Simulation summary

[DFT-PBEsol] HfZrSnSe₆ (P3m1), 1.5 GPa: electronic density of states near the Fermi level (within about 0.2 eV) = 0.414 states/eV per atom
[hybrid DFT (HSE06)] LiIrSn₂O₆ (R3): theoretical E_g (direct) = 1.878 eV, G_VRH = 77.97 GPa, Hill-averaged Young's modulus = 200.2 GPa, second-order elastic constant C11 = 268.7 GPa, second-order elastic constant C12 = 110.8 GPa, second-order elastic constant C13 = 107.6 GPa
[DFT (r2SCAN)] BaZnInGa₂ (Imm2): formation energy per atom = -0.4 eV per atom
[MACE-MPA-0 (machine-learned potential)] TiSi4C5 (R3m): K_0 = 201 GPa
[DFT-PBEsol] ordered Hg₀.₂₅Zn₀.₇₅S₀.₂₅Te₀.₇₅ (R3m), (0001) in-plane biaxial strain of +1.5%: volume per atom = 28 Å^3/atom
[SevenNet-l3i5 (machine-learned potential)] La₂PtP₂ (P6₃/mmc): K_0 = 91 GPa
[DFT-PBEsol] La₆GeTe₃S₂ (C2/m), uniaxial strain ∥ [010]: -1.2%: volume per atom = 29 Å^3/atom
[MACE-MPA-0 (machine-learned potential)] Mg₂Pb₃S₃Se₂ (Imm2): volume per atom = 25 Å^3/atom
[HSE06+D3] C18H15NO2 (P21): a = 10.44 Å, cell length b = 6.073 Å, cell parameter along the c axis = 10.63 Å, calculated density = 1.370 g/cc, mean nearest-neighbour (NN) spacing = 1.164 Å, lattice parameter β (conventional cell) = 94.16 deg; vs experiment: a = 10.494, b = 6.123, c = 10.705 Å (single crystal, 193 K, single-crystal XRD, on the paper's own axes)
[MACE-MPA-0 (machine-learned potential)] HfCu4Cd (F-43m) (remark: without LO-TO splitting): top zone-centre optical mode = 279 cm^-1
[PBEsol+DMFT] VFe2B4 (Immm): theoretical VBM–CBM gap = 0.0 eV
[PBEsol+DMFT] Mn₄FePtCo₄ (P4mm): maximum dynamically screened moment of a d shell in the paramagnetic state = 3.354 μ_B, maximum equal-time d-shell moment = 3.560 μ_B
[PBEsol+SOC] Fe₅Ir (P4/mmm): total magnetic moment per atom = 1.9 Bohr magnetons per atom
[hybrid DFT (HSE06)] Mg₂PbZn₂Te₅ (I4̄m2), with the lattice vectors of Mg₂CdZn₂Te₅: theoretical E_g (direct) = 2.164 eV
[LDA+U] BaCoSe2O8 (R-3), spins parallel: largest single-site spin moment (m_max) = 2.706 μ_B
[rVV10] C₁₀H₆Te₂ (P1̄): directionally averaged hole effective mass (harmonic mean) = 1.591 m_e
[DFT-PBEsol] Mg₂Ir₂Ga₃ (C2/m), (001) in-plane biaxial strain of +2.4%: electronic density of states near the Fermi level (within about 0.2 eV) = 0.399 states/eV per atom, average of the two in-plane principal stresses (tension taken as positive) = 3.062 GPa
[rev-vdW-DF2] stibnite (antimony trisulfide), uniaxial strain ∥ [001]: -0.75%: directionally averaged hole effective mass (harmonic mean) = 0.768 m_e, energy difference ΔE with respect to the unstrained lattice = 0.209 meV per atom, σ (uniaxial, tension positive) = -0.348 GPa
[HISS] IrSnTe₄ (C2): theoretical VBM–CBM gap = 0.0 eV
[LAK] CoPd2NiSi4 (Pm) (remark: doubtful: it includes the strain energy of another functional's geometry): formation energy per atom = -0.2 eV per atom
[hybrid DFT (HSE06)] Sn₂TaZrO₆ (R3m): electronic density of states near the Fermi level (within about 0.2 eV) = 0.407 states/eV per atom
[r²SCAN+D3(BJ)] WNb2S6 (P-6m2): formation energy per atom = -1.1 eV per atom
[DFT (r2SCAN)] CoNiAl₂ (Pmma): a = 4.041 Å, cell length b = 2.809 Å, cell parameter along the c axis = 8.099 Å, calculated density = 6.199 g/cc, mean nearest-neighbour (NN) spacing = 2.451 Å, shortest bond length from Co to its first coordination sphere = 2.444 Å
[DFT (LDA)] AlB2-type chromium diboride, uniaxial strain ∥ [0001]: -0.5%: electronic density of states near the Fermi level (within about 0.4 eV) = 0.654 states/eV per atom, largest single-site spin moment (m_max) = 1.377 μ_B; vs experiment: unstrained CrB2 (hexagonal C32 (AlB2-type), P6/mmm): ordered moment = 0.5 μB (single crystal, for Cr, neutron scattering)
[MS-B86bl] Cd₃CaO₄ (Cmmm), (001) in-plane biaxial strain of +0.5%: theoretical E_g (direct) = 0.299 eV
[r²SCAN+SOC] Au₂CuSn₄ (R3̄m), with the lattice vectors of Au₂AgSn₄: theoretical VBM–CBM gap = 0.0 eV
[r²SCAN+rVV10] C₆H₈Cl₂N₂Pd (P2/c): directionally averaged hole effective mass (harmonic mean) = 1.122 m_e
[DFT (r2SCAN)] LaInCuTeSe2 (Pm): electronic density of states near the Fermi level (within about 0.4 eV) = 0.395 states/eV per atom
[vdW-DF3-opt1] AsSb (P2₁/m): electronic density of states near the Fermi level (within about 0.2 eV) = 0.189 states/eV per atom, average Fermi velocity = 5.927 10⁵ m/s
[DFT-PBEsol] Ca₂CdAsSb (Cmc2₁): theoretical E_g (direct) = 0.709 eV
[DFT-PBEsol] ordered Hf₀.₅Zr₀.₅PtPd₂ (P4/mmm): lowest zone-center optical phonon frequency (negative if imaginary) = 99.67 cm^-1
[DFT-PBEsol] MnFeCoNi5 (Amm2): total magnetic moment per atom = 1.3 Bohr magnetons per atom